ferroelectric LiTaO3 [R3c, rhombohedral] by SevenNet-l3i5+D3(BJ) (machine-learned potential) (remark: without LO-TO splitting) → highest optical phonon frequency at Γ 907 cm^-1
Be12Ta [I4/mmm, tetragonal] by LDA → density of states within about 0.4 eV of the Fermi energy 0.186 states/eV per atom
Sr2ZrTiO6 [Fm-3m, cubic] by GGA-PBEsol → energy relative to the P4/mmm phase -14.80 meV per atom
Zn2HgS2Se [Cm, monoclinic] by r²SCAN (remark: without LO-TO splitting) → highest optical phonon frequency at Γ 322 cm^-1
ZrMoC2 [P4/mmm] by GGA-PBEsol → volumetric mass density 7.761 g/cc, nearest-neighbor distance averaged over all atoms 2.230 Å, cell parameter a 3.183 Å, c 4.460 Å, mean Zr-site bond distance (CN = 6) 2.244 Å
K2CuBiCl6 [Fm-3m, cubic] by GGA-PBE → calculated band gap 0.93 eV
MnFeCo [I4mm, tetragonal], uniaxially strained by +1% along [100] by GGA-PBEsol → magnetization M 2.12 μ_B/atom
ZrMoTe4 [P-6m2, hexagonal] by LDA → formation energy per atom -0.49 eV atom⁻¹
body-centered cubic Nb by optB88-vdW → density of states within about 0.2 eV of the Fermi energy 1.576 states/eV per atom, average electron speed at the Fermi level 5.407 10⁵ m/s
Mn2GeB [Pmn21, orthorhombic] by r²SCAN → magnetization M 1.13 μ_B/atom
W2Mo2S3Te5 [Pm, monoclinic], uniaxially strained by +0.75% along [100] by HSE06@PBE → calculated band gap 1.10 eV
MoSeTe [P-6m2] by rev-vdW-DF2 → mean atomic volume 22.8 A^3/atom
Ge3Sn [R3m] by rev-vdW-DF2 (remark: doubtful) → density of states within about 0.2 eV of the Fermi energy 0.087 states/eV per atom
CoPb2TeO6 [Fm-3m, cubic] by revPBE (remark: not the ground state) → magnetization M 0.30 μ_B/atom
BaPbSn2O6 [P4/mmm], -0.8% biaxial strain in the (001) plane by SevenNet-0 (machine-learned potential) → mean atomic volume 14.2 A^3/atom
γ-CuBr [F-43m, cubic], uniaxially strained by +2% along [111] by GFN1-xTB (tight binding) → strain energy per atom 1.383 meV per atom, uniaxial stress (+ tensile, − compressive) 0.907 GPa
BaMg2Pb [P4/mmm] by GGA-PBEsol → formation energy per atom -0.11 eV atom⁻¹
GdCuAs2 [P4/nmm] by GGA-PBE → cell parameter a 3.935 Å, c 9.946 Å, volumetric mass density 7.991 g/cc, nearest-neighbor distance averaged over all atoms 2.695 Å; vs lab value: a = 3.917 Å (powder X-ray diffraction)
ZnSnS3 [P3m1], started as Cm by PBE+D3(BJ) → mean atomic volume 22.2 A^3/atom
Ta3Nb2C5 [C2/m] by GGA-PBE → formation energy per atom -0.64 eV atom⁻¹
PbB2GeO6 [R-3] by HSE06@PBE → calculated minimum direct energy gap 5.837 eV
CsKMgSe2 [P-4m2, tetragonal], at 3 GPa by GLLB-SC → CBM effective mass 0.45 m_e
MgBi2TiO6 [R-3, rhombohedral], (0001)-plane biaxial strain: +1.5% by GGA-PBEsol → strain energy per atom 4.234 meV per atom, mean in-plane stress (negative in compression) 3.855 GPa
TiW7 [P2/m, monoclinic] by GGA-PBE → mean atomic volume 16.1 A^3/atom
Ga2SeTe2, freestanding sheet by LDA (VWN) → density of states within about 0.2 eV of the Fermi energy 0.406 states/eV per atom
ordered Ge0.5Si0.5O2 [C2, monoclinic] by PBE+D3(BJ) → CBM effective mass 0.65 m_e
TiVO3 [R-3, rhombohedral], (11-20)-plane biaxial strain: +2% by GGA-PBE → largest local magnetic moment (spin contribution) 1.592 μB, strain energy per atom 7.090 meV per atom, mean in-plane stress (negative in compression) 5.502 GPa
B1 GaAs by MS2 → mean atomic volume 18.3 A^3/atom; vs lab value: GaAs (F-43m): volume = 22.59 Å³/atom (diffraction)
CuO [P42/mmc, tetragonal] by GGA-PBEsol → wavenumber of the lowest-lying optical phonon at the Brillouin zone centre (negative if imaginary) 174.2 cm^-1
Si3Sb4 [Fd-3m, cubic] by MACE-MPA-0 (machine-learned potential) → mean atomic volume 26.7 A^3/atom
Ga2Al2SnO8 [C2/m, monoclinic] by GGA-PBEsol → ε(0) 9.7
Bi2PbSnO6 [R-3, rhombohedral] by MACE-MPA-0 (machine-learned potential) → compression modulus 69 GPa